DFT results

Formula; Symmetry; System; Theory; Formation energy from the elements [eV/atom]; experiment
Sr16Rh8Ta7NbO48; I4/m; -; r2SCANh; -2.77; -
intermetallic Sr2CuSn3; Fmmm; -; r2SCAN; -0.56; -
Cu4 Ga3 Hg8 Ir1 S16; I-4; -; r2SCAN; -0.36; -
LiAlSiO4; I-4; no spin; r2SCAN; -2.97; LiAlSiO4 (β-eucryptite): formation enthalpy -2060 kJ/mol (single crystal, 298 K)
Ba3Sr4O7; R-3m; -; r2SCAN+rVV10; -2.93; -
zirconium boride Zr2B; P42/mnm; -; r2SCAN; -0.30; -
ZnAs2; I4122; -; r2SCAN+rVV10; -0.14; ZnAs2 (P21/c): formation enthalpy -73.61 kJ/mol (emf of a molten-salt cell)
intermetallic Ti3FePd12; P-6m2; -; r2SCAN; -0.54; -